tetragonal Pb2HfTiO6 (P4/mmm, No. 123) was studied in GW (G₀W₀@PBE), where its calculated smallest direct gap equals 2.817 eV.
cubic Ag2NiSn (Fm-3m, No. 225) (lattice parameters set to Cu2NiSn values) was studied in MS2, where its density of states within about 0.2 eV of the Fermi level equals 0.342 states/eV per atom, its mean Fermi velocity equals 9.384 10⁵ m/s and its largest spin moment on one atom equals 0.000 μB.
hexagonal LuLaRu6Si4 (P6/mmm, No. 191) ((0001) biaxial strain, ε = -3%) was studied in GGA-PBEsol, where its density of states within about 0.4 eV of the Fermi level equals 0.855 states/eV per atom and its mean in-plane stress, positive in tension equals -10.03 GPa.
Within GGA-PBEsol, orthorhombic Co3Ni3Cd2N2 (Pmmm, No. 47) (uniaxial strain ∥ [100]: +1.5%) is found to have a volume of 11.0 Å³/atom.
tetragonal HfZrSi2O8 (I-4, No. 82) was studied in GGA-PBEsol (remark: doubtful: it includes the strain energy of another functional's geometry), where its formation energy equals -3.20 eV/atom.
Within GGA-PBEsol, tetragonal Li2VTe2 (P-4m2, No. 115) is found to have a density of states within about 0.2 eV of the Fermi level of 0.527 states/eV per atom, a spin polarisation near the Fermi level of 99.98 % and a largest spin moment on one atom of 2.520 μB.
Within WC, Fe2Co2N (P4/mmm) is found to have a net magnetic moment of 1.55 μB/atom.
BiAsSe2Te (R3m) was studied in r2SCAN+D3(BJ), where its calculated smallest direct gap equals 0.603 eV.
tetragonal In5PAs4 (I-4, No. 82) ((001) biaxial strain, ε = -1%) was studied in GGA-PBEsol, where its energy relative to the unstrained cell equals 1.313 meV/atom and its mean in-plane stress, positive in tension equals -0.779 GPa.
cubic perovskite PbZrO3 was studied in SevenNet-0 (machine-learned potential), where its lowest optical phonon at the zone centre (negative if imaginary) equals -136.6 cm⁻¹.
Within GGA-PBEsol, hexagonal Hf7V (P-6m2, No. 187) ((0001) biaxial strain, ε = -1%) (remark: doubtful: the average over energy may be far from the value at the Fermi level itself, and can even change the other way) is found to have a density of states within about 0.2 eV of the Fermi level of 1.213 states/eV per atom.
rhombohedral NaAgCl2 (R-3m, No. 166) was studied in PBE+D3(BJ)+SOC, where its mean electron effective mass equals 0.36 m_e.
monoclinic In7GaAs6Sb2 (Pm, No. 6) ((100) biaxial strain, ε = -0.8%) was studied in PET-OMat-S (machine-learned potential), where its energy relative to the unstrained cell equals 1.071 meV/atom and its mean in-plane stress, positive in tension equals -0.714 GPa.
Ti3Nb3Al2C4 (P3m1) was studied in GGA-PBE, where its density equals 5.558 g/cm³, its mean distance to the nearest neighbour equals 2.270 Å, its lattice constant a equals 3.102 Å, its lattice constant c equals 18.80 Å and its mean distance from the Nb site to its 3 nearest neighbours equals 2.156 Å.
Within PET-OMAD-S (machine-learned potential), rhombohedral AlCu (R-3m, No. 166) is found to have a formation energy of -0.14 eV/atom. Experiment gives AlCu (C2/m) a formation enthalpy of -9.8 kcal/mol (298 K).
Within HSE06@PBE, cubic Mg3ZnO4 (Pm-3m, No. 221) (uniaxial strain ∥ [111]: -4.5%) is found to have a calculated smallest direct gap of 4.823 eV.
A two-dimensional crystal of MoReS2Se2 was studied in GGA-PBEsol, where its density of states within about 0.2 eV of the Fermi level equals 0.528 states/eV per atom.
GaInN2 (P3m1) was studied in GGA-PBE, where its volume equals 13.9 Å³/atom.
Within r2SCAN+D3(BJ), ZrPtSe4 (P2/m) (at 1.5 GPa) is found to have a calculated smallest direct gap of 0.618 eV.
trigonal TiW3CN3 (P3m1, No. 156) was studied in LAK, where its net magnetic moment equals 0.11 μB/atom.
Within DFT-LDA, rock-salt BaSe (Fm-3m) is found to have a shear modulus (Hill average) of 24.31 GPa, a Young's modulus (Hill average) of 61.69 GPa, an elastic constant C11 of 105.2 GPa, an elastic constant C12 of 14.18 GPa and an elastic constant C44 of 15.54 GPa.
Within r2SCAN+rVV10, spinel CdCr2S4 is found to have a mean electron effective mass of 0.30 m_e.
Within DFT-LDA, monoclinic Sc3Y2Al3N8 (Cm, No. 8) (lattice parameters set to Sc3In2Al3N8 values) is found to have a mean electron effective mass of 0.51 m_e.
A sheet of SbGaSe2Te (+0.5% biaxial strain in its plane) was studied in r²SCAN (remark: doubtful), where its ionization energy equals 4.49 eV.
CuZn2InSe4 (I-42m) was studied in GGA-PBEsol (remark: doubtful: the gap is so narrow that the bands may be crossed or inverted), where its calculated smallest direct gap equals 0.105 eV.
Within GGA-PBEsol, trigonal Zn2SSe (P3m1, No. 156) ((0001) biaxial strain, ε = +1.5%) is found to have a calculated smallest direct gap of 1.385 eV.
monoclinic Sn2GeSiO8 (C2, No. 5) was studied in rSCAN (remark: doubtful: it includes the strain energy of another functional's geometry), where its formation energy equals -1.94 eV/atom.
Within GGA-PBEsol, rhombohedral Ni3Cu3Ge2 (R3m, No. 160) (under an applied pressure of 3 GPa) is found to have a density of states within about 0.2 eV of the Fermi level of 0.457 states/eV per atom.
tetragonal Pb2SnHfO6 (P4/mmm, No. 123) was studied in GGA-PBE, where its formation energy equals -1.97 eV/atom.
TcN (P63/mmc) was studied in vdW-DF2, where its density of states within about 0.2 eV of the Fermi level equals 0.798 states/eV per atom and its mean Fermi velocity equals 4.577 10⁵ m/s.
Within GGA-PBEsol, tetragonal Ba2ZrPbO6 (P4/mmm, No. 123) (uniaxial strain ∥ [001]: -1%) (remark: doubtful) is found to have a hole mass (harmonic mean over directions) of 0.599 m_e.
Within DFT-LDA, rhombohedral LaBiFe2O6 (R3, No. 146) (+2% (0001) biaxial strain, out-of-plane dimension fixed) is found to have a calculated smallest direct gap of 0.969 eV. Experiment gives unstrained LaBiFe2O6 (orthorhombic perovskite, Pnma) a band gap of 2.17 eV (ceramic, UV-Vis-NIR diffuse reflectance).